Calculated properties

Calculations on TaMoS4 (space group Pmmn) with LDA yield an E_f of -1.3 eV per atom.
Calculations on a substitutional Sb impurity at the Mg site (site 1 of 2) in Mg3ZnO4 (space group Cmmm, #65) (-1% biaxial strain in the (001) plane (cubic {110}), 16.7% Sb substitution) with PBEsol yield a computed largest energy gap near the Fermi level of 0.464 eV and a computed E_gap (HOMO-LUMO) of 0.000 eV.
Calculations on a substitutional Sb impurity at the Sn site in Mg2SnPCl3 (space group P4/mmm, #123) (substituted fraction x = 1/4) with PBE yield an electronic density of states near the Fermi level (within about 0.4 eV) of 0.160 states/eV per atom.
Calculations on a substitutional N impurity at the O site (site 2 of 3) in HfTi3O8 (space group Cmmm, #65) (12.5% N substitution) with HSE06 (remark: doubtful) yield a computed largest energy gap near the Fermi level of 1.882 eV.
With LDA, we obtain for a substitutional As impurity at the Te site (next to 1 Cd and 3 Hg) in Cd2HgSTe2 (space group P3m1, #156) (substituted fraction x = 1/8) (remark: doubtful) a M_tot per cell of 0.009 Bohr magnetons and a maximum atom-resolved spin moment of 0.002 Bohr magnetons.
With LDA, we obtain for the (010) surface of rammelsbergite (NiAs2) (space group Pnnm) (14.4 Å film) (remark: doubtful: it includes the strain energy of another functional's geometry) a specific surface energy of 1.3 J m-2.
With PET-MAD-S 1.6 (machine-learned potential), we obtain for delta-HfN a Voigt–Reuss–Hill shear modulus of 130.4 GPa, a Young's modulus E in the Hill approximation of 329.5 GPa, a C11 of 536.7 GPa, a C12 of 79.65 GPa, a C44 of 87.94 GPa and a polycrystalline Poisson's ratio ν (Hill average) of 0.263. In the lab, it shows a shear modulus of 202 GPa (cubic), a Young's modulus of 420 GPa (ceramic, 298 K, stoichiometric, porosity unknown), a C11 of 679 GPa (rock salt), a C12 of 119 GPa (295 K, neutron scattering), a C44 of 150 GPa (rock salt) and a Poisson's ratio of 0.25 (cubic).
With SCAN, we obtain for a substitutional Te impurity at the I site (4-fold site) in CsI3 (space group Pnma, #62) (8.33% Te substitution) a M_tot per cell of 1 Bohr magnetons and a maximum atom-resolved spin moment of 0.262 Bohr magnetons.
With optB88-vdW, we obtain for NaS2 (110) (space group I-42d, #122) (10.3 Å thick film) (remark: doubtful: it includes the strain energy of another functional's geometry) a specific surface energy of 0.5 J m-2.
Calculations on the (010) surface of HfZrH4 (space group C2/m) (3.5 Å film) with r2SCAN (remark: doubtful: it includes the strain energy of another functional's geometry) yield a specific surface energy of 1.7 J m-2.
Calculations on CdSnAsP (space group I2_12_12_1, #24) with PBE yield an E_f of -0.1 eV per atom.
With PET-MAD-S 1.6 (machine-learned potential), we obtain for a sheet of Mg3BrCl5 a mean in-plane stiffness (2D Young's modulus) of 38.90 N/m.
Calculations on NaCl-type RbH (110) (10.5 Å thick film) with revPBE+D3(BJ) yield a computed direct band gap of 2.545 eV. In experiments on bulk RbH (Fm-3m), the band gap is 4.91 eV (powder, optical transmission).
Calculations on a neutral As monovacancy in InAs (32-atom supercell, As-rich conditions) with PET-OMat-S (machine-learned potential) yield a formation energy E_f of 2.2 eV.
Calculations on a neutral vacancy in Si (space group Ia-3, #206) (32-atom simulation cell) with r2SCAN yield a mean radial shift ⟨Δr⟩ of the defect's first neighbours (negative if inward) of -0.377 Å and a largest atomic shift in the host crystal of 1.122 Å.
With r2SCAN+D3(BJ), we obtain for P substituting for S in a sheet of In6TeSe3S2 (1 in 6) (remark: doubtful: it includes the strain energy of another functional's geometry) a substitution energy of 2.1 eV.
Calculations on gamma-Ge3N4 with vdW-DF-C09 (remark: doubtful) yield a mh* (harmonic average over directions) of 0.764 m_e.
With HSE06, we obtain for a substitutional As impurity at the Se site in Mg6S5Se (space group P3m1, #156) (substituted fraction x = 1/4) a computed E_gap (HOMO-LUMO) of 0.000 eV.
With PBEsol, we obtain for In2Al2P3Sb (space group Amm2, #38) an electron band mass of 0.12 m_e.
Calculations on Cd6S3TeSe2 (10-10) (space group P31m, #157) (6.5 Å thick film) with Stillinger-Weber (force field) yield a specific surface energy of 0.8 J m-2.
Calculations on a free-standing 2D crystal of Ga2AsI (space group Cm, #8) (N = 2 layers) with r2SCAN+D3(BJ) yield an electronic density of states near the Fermi level (within about 0.2 eV) of 0.118 states/eV per atom.
Calculations on a thin (10-10)-oriented layer of ZrN (≈8-Å-thick layer) with HSE06 (remark: doubtful: this k-mesh is coarse for a metal) yield a work function of 3.4 eV.
With r2SCAN+rVV10, we obtain for HfZr2Ni3Sn3 (space group Imm2) (remark: doubtful: it includes the strain energy of another functional's geometry) an E_f of -0.7 eV per atom.
With PBE, we obtain for B20 FeSi a computed E_gap (HOMO-LUMO) of 0.167 eV.
Calculations on a neutral Pt-on-Pd antisite defect (site 1 of 3) in PdPtGe (space group P1, #1) (27-atom simulation cell) with PBEsol yield an electronic density of states near the Fermi level (within about 0.4 eV) of 0.226 states/eV per atom.
With PET-MAD-S 1.6 (machine-learned potential), we obtain for the (100) surface of WMo (space group Cmmm) (9.4 Å film) a specific surface energy of 3.8 J m-2.
With PBE, we obtain for the (11-20) surface of TiCu (space group P-6m2) (8.1 Å film) a specific surface energy of 1.5 J m-2.
Calculations on Y2BiSbO7 (space group Imma) with HSE06@PBE yield a computed band gap Eg of 3.9 eV.
With PBEsol, we obtain for a free-standing 2D crystal of Zr2Sn2S4TeSe3 an electronic density of states near the Fermi level (within about 0.4 eV) of 0.211 states/eV per atom.
Calculations on a neutral Cu monovacancy in MoSi2-type Hf2Cu (27-atom supercell, Hf-rich conditions) with PBEsol yield a formation energy E_f of 0.7 eV.
Calculations on MoSeTe (space group Pmn2_1, #31) with rVV10 yield a B0 of 41 GPa.
With optB88-vdW, we obtain for the (010) surface of ReSb4 (space group P-1) (6.5 Å film) a work function of 4.4 eV.